DFT results

Within r2SCAN meta-GGA, MgN5Ti4 (Immm) is found to have a r2SCAN resistivity of a square wire of width 8 nm at room temperature, including any spin-orbit correction of 32.2 μΩ·cm, a τ_Drude (300 K, r2SCAN, SOC-corrected where applicable) of 5.6 fs, a phonon-limited resistivity at 77 K from the Ziman formula (r2SCAN, including any spin-orbit correction) of 2.87 μΩ·cm, a r²SCAN intraband plasma frequency with spin-orbit coupling correction, if any of 5.11 eV, a temperature coefficient of the phonon-limited resistivity at room temperature of 0.433 % per K and a resistivity anisotropy ρ_max/ρ_min (r2SCAN, with any spin-orbit correction) of 2.02. Within HSE06 hybrid DFT, CaTi2SnO6 (Pmn21) is found to have a computed direct band gap of 2.07 eV. Within r2SCAN meta-GGA, Ga5V2 (P4/mbm) is found to have a formation energy from the elements of -0.30 eV atom⁻¹. When it is measured, the formation enthalpy is -116 kJ/mol, or -0.172 eV/atom (powder, 298 K, direct synthesis calorimetry). CoFe2Mn (F-43m) was studied in r2SCAN meta-GGA, where its largest local moment equals 3.30 Bohr magnetons, its volume magnetization μ0M equals 2.55 T, its unsigned degree of spin polarisation at EF equals 74 % and its energy of the lowest non-ferromagnetic order relative to the ferromagnetic state equals 92 meV per magnetic atom. Within r2SCAN+rVV10, Ge2LaRu2 (I4/mmm) is found to have an atomic volume of 18.6 Å3/atom. Within r2SCAN meta-GGA, ordered MgSe0.5S0.5 (P-4m2) is found to have a lattice thermal conductivity along the a axis at room temperature from the Boltzmann transport equation with r2SCAN of 22.04 W/m·K, a κph(300 K) parallel to b from the Peierls–Boltzmann equation at the r²SCAN level of 22.04 W/m·K, a lattice thermal conductivity along the c axis at room temperature (BTE, r2SCAN) of 17.10 W/m·K, a phonon mean free path at which the normalized cumulative κL reaches 0.5 (BTE with r2SCAN, T = 300 K) of 99.4 nm, a direction-averaged phonon thermal conductivity of the isotopically pure crystal at room temperature from the Boltzmann transport equation with r2SCAN of 21.83 W/m·K and a r2SCAN BTE 4ph share of heat-carrying phonon scattering at room temperature of 10.4 %. Ga3LaSr (Cmcm) was studied in r2SCAN meta-GGA, where its atomic volume equals 26.7 Å3/atom. Within r2SCAN meta-GGA, Sn2OF5 (C2/m) is found to have a rigidity modulus of 26 GPa and an E-modulus of 68 GPa. V3Si2O8 (Pc) was studied in r2SCAN+U, where its ρ_calc equals 4.25 g/cm^3 and its energy relative to competing phases equals 26 meV/atom. Ba2O5Sc2 (Pbam) (temperature: 300) was studied in HSE06 hybrid DFT, where its lattice thermal cond. κ_latt ∥ c (T = 300 K, HSE06, Boltzmann eq.) equals 3.54 W/m·K. Within r2SCAN meta-GGA, Na5NbO5 (C2/c) is found to have a total magnetic moment per atom of 0.00 μB/atom. potassium triniobate (P2_1/c) (temperature: 300) was studied in HSE06 hybrid DFT, where its lattice thermal cond. κ_latt ∥ c (T = 300 K, HSE06, Boltzmann eq.) equals 1.40 W/m·K.